r2SCAN+D3(BJ) run on c-boron monophosphide, (110) surface plane, film thickness 6.4 Å finished: electron affinity = 5.09 eV
PBE run on ferroelectric orthorhombic hafnium(IV) oxide, (100) surface plane, film thickness 7.8 Å finished: electron affinity = 3.02 eV; vs measured: HfO2 (phase not stated): electron affinity = 2.5 eV
PBEsol run on CrTaO4 (chromium(III) tantalate) in I41md, no. 109, (110) surface plane, film thickness 4.7 Å finished: electron affinity = 5.03 eV
r2SCAN run on Pb4SnTe5 in R-3m, no. 166, (11-20) surface plane, film thickness 4.5 Å finished: electron affinity = 3.55 eV
LDA run on InAl2BP4 in P3m1, (11-20) surface, 3.8 Å film finished: electron affinity = 4.08 eV
PBE run on Al2AsSb in R3m, no. 160, (11-20) surface plane, film thickness 10.6 Å finished: electron affinity = 4.41 eV
PBE run on In3Ga2P2As3 in R3m, no. 160, (11-20) surface plane, film thickness 8.4 Å finished: electron affinity = 3.98 eV
PBEsol run on GeTi2O6 in C2, no. 5, (001) surface plane, film thickness 17.8 Å finished: electron affinity = 3.63 eV
vdW-DF-cx run on B3NP2 in Imm2, no. 44, (100) surface plane, film thickness 7.5 Å finished: electron affinity = 4.76 eV
HSE06@PBE run on Ca2NBr in R-3m, (11-20) surface, 7.3 Å film finished: electron affinity = 1.61 eV
HSE06@PBE run on sphalerite zinc telluride, (110) surface plane, film thickness 19.3 Å finished: electron affinity = 3.15 eV; vs measured: ZnTe (cubic, F-43m): electron affinity = 3.53 eV (298 K)
LDA run on Bi2S3 (bismuth sulphide) in R-3m, no. 166, free-standing 2D crystal, N = 3 layers finished: electron affinity = 5.66 eV
PBEsol run on InAlAsSb in R3m, (11-20) surface, 6.5 Å film finished: electron affinity = 4.76 eV
r2SCAN run on rhombohedral germanium(II) selenide, (11-20) surface plane, film thickness 21.5 Å finished: electron affinity = 4.17 eV; vs measured: GeSe (Pnma): electron affinity = 4.27 eV (ionisation energy less the band gap)
PBE run on scheelite-type barium tungsten oxide, (001) surface plane, film thickness 6.5 Å finished: electron affinity = 2.24 eV
PBE run on wurtzite indium monoarsenide in P63mc, no. 186, (10-10) surface plane, film thickness 15.1 Å finished: electron affinity = 4.51 eV; vs measured: InAs (zincblende, F-43m): electron affinity = 4.9 eV (298 K)
PBEsol run on Ag2AlGaAs2I2 in C2, no. 5, (100) surface plane, film thickness 15.3 Å finished: electron affinity = 4.31 eV
PBE0@PBE run on Al2PAs in R3m, no. 160, (11-20) surface plane, film thickness 9.9 Å finished: electron affinity = 4.15 eV
r2SCAN run on ZrSn2Se3S3, sheet (remark: doubtful) finished: electron affinity = 5.66 eV
optB88-vdW run on Ga2AlAs3 in Imm2, no. 44, (010) surface plane, film thickness 12.2 Å finished: electron affinity = 4.12 eV
PBE+D3(BJ) run on YCl3 (yttrium trichloride) in C2/m, no. 12, free-standing 2D crystal, 1 ML finished: electron affinity = 3.34 eV
HSE03 run on Zn2STe in P3m1, no. 156, (11-20) surface plane, film thickness 8.1 Å finished: electron affinity = 3.12 eV
PBEsol run on GaAlO3 in R-3, no. 148, (0001) surface plane, film thickness 4.4 Å finished: electron affinity = 3.11 eV
PBEsol run on thorium brannerite (ThTi2O6), (010) surface plane, film thickness 5.7 Å finished: electron affinity = 3.13 eV
TPSS run on InGa2N3 in Cmc21, no. 36, (100) surface plane, film thickness 9.9 Å finished: electron affinity = 4.72 eV
HSE06 run on WSSe in R3m, no. 160, free-standing 2D crystal, 1 ML (remark: doubtful) finished: electron affinity = 3.80 eV
r2SCAN+D3(BJ) run on VOCl in Pmmn, sheet, 1 layer finished: electron affinity = 5.54 eV
PBEsol run on corundum-type In2O3 in R-3c, (10-11) surface, 9.2 Å film finished: electron affinity = 5.88 eV; vs measured: In2O3 (Ia-3): electron affinity = 4.5 eV
PBE run on BaCaBi2S4F2, free-standing 2D crystal finished: electron affinity = 4.42 eV
HSEsol run on Al4PAs2Sb in R3m, no. 160, (11-20) surface plane, film thickness 6.1 Å (remark: doubtful: the step to a band edge, which was taken from another method's bands, may not hold here) finished: electron affinity = 5.00 eV
LDA run on PbCdTe2 in R3m, no. 160, free-standing 2D crystal, N = 2 layers (remark: doubtful) finished: electron affinity = 4.42 eV
PBEsol run on Cs2SnBrCl5 in I4mm, (100) surface, 14.8 Å film finished: electron affinity = 4.66 eV